Simulation summary

According to DFT (PBEsol), the Ag-Ga compound Ag2Ga3 (space group P-3m1, No. 164) has a mean density of states in a window of roughly ±0.2 eV centred on E_F of 0.401 states/eV per atom.

At the LAK level, TaRu3 (space group P63/mmc) shows a mean density of states in a window of roughly ±0.2 eV centred on E_F of 1.128 states/eV per atom.

According to hybrid DFT (HSE06), the Mo-W compound MoW2 (space group Cmme, No. 67) (lattice fixed to that of TaW2) has a mean density of states in a window of roughly ±0.2 eV centred on E_F of 0.347 states/eV per atom.

At the hybrid DFT (HSE06) level, the tantalum aluminum silicide TaAlSi (space group P3_212, No. 153) shows a mean density of states in a window of roughly ±0.2 eV centred on E_F of 0.328 states/eV per atom.

At the r²SCAN+SOC level, CuGaSe2 (space group P3m1) shows a mean density of states in a window of roughly ±0.2 eV centred on E_F of 0.131 states/eV per atom.

According to PBEsol+SOC, the yttrium palladium zinc germanide YPdZnGe2 (space group I-4m2, No. 119) has a mean density of states in a window of roughly ±0.2 eV centred on E_F of 0.209 states/eV per atom.

According to DFT (r2SCAN), the cobalt palladium silicide CoPdSi (space group F-43m, No. 216) has a mean density of states in a window of roughly ±0.2 eV centred on E_F of 0.569 states/eV per atom, a mean carrier speed at the Fermi energy of 4.932 10⁵ m/s, a ħω_p (directional average) of 5.610 eV and a direction-averaged ρλ of 9.073 10⁻¹⁶ Ω m².

According to r²SCAN+D3(BJ)-ATM, the Ca-Ag-Ga compound CaAg3Ga2 (space group Cmmm, No. 65) has a mean density of states in a window of roughly ±0.2 eV centred on E_F of 0.322 states/eV per atom.

At the DFT (r2SCAN) level, the Zr-Ta-Mo compound ZrTa2Mo6 (space group P-31m, No. 162) (remark: doubtful: the average over energy may be far from the value at the Fermi level itself, and can even change the other way) shows a mean density of states in a window of roughly ±0.2 eV centred on E_F of 0.619 states/eV per atom.

When unstrained NiSi2 (Fm-3m) is measured, the plasma energy is 4.6 eV. At the r²SCAN+rVV10 level, CaF2-type NiSi2 (ε_[110] = +3%, uniaxial) shows a mean density of states in a window of roughly ±0.2 eV centred on E_F of 0.270 states/eV per atom, a mean carrier speed at the Fermi energy of 6.566 10⁵ m/s, a ħω_p (directional average) of 5.416 eV, a direction-averaged ρλ of 13.65 10⁻¹⁶ Ω m², a strain energy per atom of 4.949 meV atom⁻¹ and a uniaxial stress (tension positive) of 4.365 GPa.

At the DFT (r2SCAN) level, rock-salt GaP (space group Fm-3m) shows a mean density of states in a window of roughly ±0.2 eV centred on E_F of 0.508 states/eV per atom and a mean carrier speed at the Fermi energy of 8.082 10⁵ m/s.

According to DFT (PBEsol), Ti3Si (space group Pmmn) has a mean density of states in a window of roughly ±0.2 eV centred on E_F of 0.751 states/eV per atom.

At the DFT (r2SCAN) level, Si4C3Ge (space group P-43m, No. 215) (at 8 gigapascals) shows a mean density of states in a window of roughly ±0.2 eV centred on E_F of 0.125 states/eV per atom.

According to BLYP, MoP (space group P-6m2) (+1% biaxial strain in the (11-20) plane) has a mean density of states in a window of roughly ±0.2 eV centred on E_F of 0.463 states/eV per atom, a mean carrier speed at the Fermi energy of 5.352 10⁵ m/s, a ħω_p (directional average) of 5.001 eV, a direction-averaged ρλ of 11.77 10⁻¹⁶ Ω m², a strain energy per atom of 3.757 meV atom⁻¹ and a direction-averaged in-plane stress σ_ip (positive for tension) of 3.915 GPa.

At the TPSS level, Mo6GeSi (space group Pm-3) shows a mean density of states in a window of roughly ±0.2 eV centred on E_F of 0.505 states/eV per atom.

According to DFT (PBEsol), the Nb-Cu-Rh-Al compound NbCuRhAl (space group P4mm, No. 99) has a mean density of states in a window of roughly ±0.2 eV centred on E_F of 0.625 states/eV per atom, a mean carrier speed at the Fermi energy of 3.972 10⁵ m/s, a Hill-averaged shear modulus G_H of 92.67 GPa, a Hill-averaged Young's modulus of 239.1 GPa, a c11 of 292.4 GPa and a c12 of 133.4 GPa.

At the r²SCAN+SOC level, the strontium manganese hydride SrMn2H6 (space group P6/mmm, No. 191) shows a mean density of states in a window of roughly ±0.2 eV centred on E_F of 0.202 states/eV per atom, a maximum site-projected spin moment of 3.585 μ_B and a maximum absolute m_orb over all atomic sites of 0.012 μ_B.

According to LAK, HfPdAgCd (space group F-43m) has a mean density of states in a window of roughly ±0.2 eV centred on E_F of 0.626 states/eV per atom and a mean carrier speed at the Fermi energy of 4.881 10⁵ m/s.

According to DFT (r2SCAN), InBPAs (space group Pmm2, No. 25) has a mean density of states in a window of roughly ±0.2 eV centred on E_F of 0.021 states/eV per atom, a Hill-averaged shear modulus G_H of 53.24 GPa, a Hill-averaged Young's modulus of 133.9 GPa, a VRH Poisson's ratio of 0.258, a Vickers hardness (empirical model) of 8.039 GPa and an isotropic aggregate V_P of 5.683 km/s.

According to HSEsol, the nickel copper antimonide NiCuSb2 (space group P-3m1, No. 164) ((11-20) in-plane biaxial strain of +2%) has a mean density of states in a window of roughly ±0.2 eV centred on E_F of 0.272 states/eV per atom, a mean carrier speed at the Fermi energy of 9.483 10⁵ m/s, a strain energy per atom of 7.254 meV atom⁻¹ and a direction-averaged in-plane stress σ_ip (positive for tension) of 3.054 GPa.

According to vdW-DF3-opt2, the Y-In compound Y2In (space group P6_3/mmc, No. 194) (ε_[1-100] = +1.2%, uniaxial) has a mean density of states in a window of roughly ±0.2 eV centred on E_F of 1.427 states/eV per atom.

According to DFT (r2SCAN), the strontium iridium aluminum silicide SrIrAl4Si2 (space group P4/mmm, No. 123) has a mean density of states in a window of roughly ±0.2 eV centred on E_F of 0.210 states/eV per atom.

At the DFT-LDA level, the La-Y-Sn compound LaY2Sn (space group P4/mmm, No. 123) shows a mean density of states in a window of roughly ±0.2 eV centred on E_F of 1.103 states/eV per atom.

According to DFT (r2SCAN), MoP2 (space group C2/m) (+3% biaxial strain in the (001) plane, other dimensions held) has a mean density of states in a window of roughly ±0.2 eV centred on E_F of 0.294 states/eV per atom, a strain energy per atom of 32.15 meV atom⁻¹ and a direction-averaged in-plane stress σ_ip (positive for tension) of 10.80 GPa.

At the BEEF-vdW level, MoAgNi2 (space group I-4m2) (on the lattice of MoRuNi2) shows a mean density of states in a window of roughly ±0.2 eV centred on E_F of 1.145 states/eV per atom, a mean carrier speed at the Fermi energy of 2.179 10⁵ m/s and a maximum site-projected spin moment of 0.000 μ_B.

At the HISS level, delafossite PdCoO2 (space group R-3m, No. 166) shows a mean density of states in a window of roughly ±0.2 eV centred on E_F of 0.068 states/eV per atom.

At the HLE17 level, the mercury scandium gold silicide HgScAu2Si2 (space group P-6m2, No. 187) ((0001) in-plane biaxial strain of +4.5%) shows a mean density of states in a window of roughly ±0.2 eV centred on E_F of 0.322 states/eV per atom.

According to hybrid DFT (HSE06), the Zr-Au-Ag compound Zr6AuAg (space group Pm-3, No. 200) has a mean density of states in a window of roughly ±0.2 eV centred on E_F of 0.754 states/eV per atom.

At the DFT-LDA level, cubic BaFeO3 (space group Pm-3m, No. 221) ((111) in-plane biaxial strain of +1.2%) shows a mean density of states in a window of roughly ±0.2 eV centred on E_F of 0.248 states/eV per atom, a degree of spin polarisation around E_F of -28.94 %, a maximum site-projected spin moment of 2.690 μ_B, a strain energy per atom of 3.736 meV atom⁻¹ and a direction-averaged in-plane stress σ_ip (positive for tension) of 4.617 GPa.

At the rVV10 level, the Ti-Ru compound TiRu2 (space group Cmmm, No. 65) shows a mean density of states in a window of roughly ±0.2 eV centred on E_F of 1.173 states/eV per atom.

At the hybrid DFT (HSE06) level, Ge3Sn6C (space group R3m, No. 160) (at 6 gigapascals) shows a mean density of states in a window of roughly ±0.2 eV centred on E_F of 0.107 states/eV per atom.

According to HISS, the Li-Au-Cu compound Li5AuCu4 (space group Cmmm, No. 65) has a mean density of states in a window of roughly ±0.2 eV centred on E_F of 0.248 states/eV per atom.